First-principles data

When KIO3 in R3c is calculated with DFT (r2SCAN), the volume is 18 Å3/atom. Measurements on KIO3 (P1) find a volume of 17.78 Å³/atom (diffraction). We ran DD-RSH-CAM on B6O in R-3m and found that its calculated band gap is 3.1 eV. We ran DFT (r2SCAN) on YTaRu2Os2Sn2 in P-4m2 (temperature: 300) and found that its lattice thermal conductivity along [001] at 300 K obtained by solving the BTE with r2SCAN force constants is 8.18 W/(m·K) and its r2SCAN isotope effect P = (κ_pure − κ_nat)/κ_nat on the lattice thermal conductivity at 300 K is 6.3 %. We ran r²SCAN+U on CaCo6O12 in C2/c and found that its heat of formation is -1.2 eV per atom. We ran DFT (r2SCAN) on the (211) surface of L12 ScGa3 in Pm-3m and found that its E_surf is 1.1 J/m^2. We ran DD-r²SCANH with spin-orbit coupling on CdSc2O4 in Pnma and found that its calculated band gap is 5.1 eV. When Mg2ZnS3 in Cc is calculated with hybrid DFT (HSE06), the calculated minimum direct band gap is 4.12 eV. When MgB6 in Pnma is calculated with a learned potential, on a structure that the potential relaxed and DFT didn't, the MLIP-relaxed volume (no DFT relaxation) is 9.66 Å3/atom, the E_f (MLIP energy and geometry, not DFT-relaxed) is -0.053 eV per atom and the energy relative to competing phases from a machine-learning potential, on a geometry optimized with the potential but not with DFT is 103 meV/atom. When Sb2Te3 in P-3m1 is calculated with r²SCAN+rVV10, the modulus of rigidity is 16 GPa and the tensile modulus is 41 GPa. Measurements on Sb2Te3 (R-3m) find a shear modulus of 18 GPa (polycrystal, 300 K, resonant ultrasound) and a Young's modulus of 45 GPa (polycrystal, 300 K, resonant ultrasound). When Nd3AlSe6 in Cmc21 is calculated with HSEsol (remark: 4f levels left out), the calculated minimum direct band gap is 2.45 eV and the calculated band gap with SOC is 2.28 eV. When LiPr2FeO6 in P21/c (double counting: following, bands: pbesol, kelvin: 600, wavelength: 633) is calculated with PBEsol+DMFT at 600 K with no U on the anions, paramagnetic, at long wavelengths, the long-wavelength index of refraction from dynamical mean-field theory is 2.73. We ran r²SCAN+rVV10 on SnS in R-3m and found that its heat of formation is -0.4 eV per atom. In experiments on SnS (herzenbergite, Pnma), the formation enthalpy is -24 kcal/mol.